| Compound | Symmetry | System | Functional | Remark | Volume [Å³/atom] | measured |
|---|---|---|---|---|---|---|
| AlInSi2Te6 | P312 | - | r²SCAN+D3(BJ) | - | 30.2 | - |
| C46H26Br6N8O12 | P-1, no. 2 | under 3 GPa pressure | r²SCAN+D3(BJ) | doubtful: the cell isn't fully relaxed | 9.8 | - |
| Al4N2AsSb | Pmm2, no. 25 | - | DFT-PBEsol | doubtful: the k-mesh, or the interpolation on it, may be too coarse | 16.4 | - |
| HfCrRuAl | F-43m, no. 216 | FM configuration | DFT-PBEsol | - | 15.1 | - |
| Pd6SbTe2 | I4mm | -1% biaxial strain in the (001) plane | r²SCAN+rVV10 | - | 18.7 | - |
| Ca2Ag8BiSb | P-4m2, no. 115 | - | DFT (r2SCAN) | - | 21.2 | - |
| Au2RuBr6 | R-3 | - | DFT (LDA) | - | 23.6 | - |
| Co3AgAl4 | P4/mmm, no. 123 | under 3 GPa pressure | DFT (r2SCAN) | - | 12.3 | - |
| ZrSe3 | Cmcm | at 2 GPa | r²SCAN+D3(BJ) | - | 23.2 | ZrSe3 (P21/m) at ambient pressure: volume 23.74 Å³/atom (diffraction) |
| Pd4Pt4Si3Ge | I4mm, no. 107 | - | PET-OMat-S (machine-learned potential) | - | 15.6 | - |
| MnCoTiSi2 | I-4m2, no. 119 | - | SOGGA | - | 12.8 | - |
| Ru3Ni2Al5 | P2/m, no. 10 | biaxially strained by +0.75% in the (001) plane | MACE-MPA-0 (machine-learned potential) | - | 13.2 | - |
| Ca2LaScCu2Se6 | Pm, no. 6 | - | SevenNet-l3i5 (machine-learned potential) | - | 24.4 | - |
| Mg2Zn3S2Se3 | Imm2, no. 44 | biaxially strained by -1% in the (010) plane | PET-OMat-S (machine-learned potential) | - | 23.1 | - |
| In3Ga4NAs6 | R3m | - | DFT-PBEsol | - | 23.4 | - |
| Heusler UNi2Sn | - | - | hybrid DFT (HSE06) | - | 16.8 | volume 17.05 Å³/atom (diffraction) |
| WCr10 | C2/m | +1% biaxial strain in the (010) plane | DFT-PBEsol | - | 11.8 | - |
| Ti5Al2C3 MAX phase | - | - | SevenNet-l3i5 (machine-learned potential) | - | 13.3 | - |
| Sr4In2Zn6Sn3Ge5 | Fmm2, no. 42 | biaxially strained by +1.5% in the (001) plane | hybrid DFT (HSE06) | - | 24.0 | - |
| MnNi5Cu6 | Immm, no. 71 | under 9 GPa pressure | DFT (r2SCAN) | - | 10.7 | - |
| PdAuAg2 | P-3m1, no. 164 | - | LAK | - | 22.3 | - |
| Sc2CrNi9 | P4/mmm, no. 123 | uniaxial strain ∥ [001]: +1% | PET-OMat-S (machine-learned potential) | - | 12.1 | - |
| Ag5Cu2Au | P1, no. 1 | - | DFT (r2SCAN) | - | 16.0 | - |
| AlH2Br | C2/m, no. 12 | - | r²SCAN+D3(BJ) | - | 20.4 | - |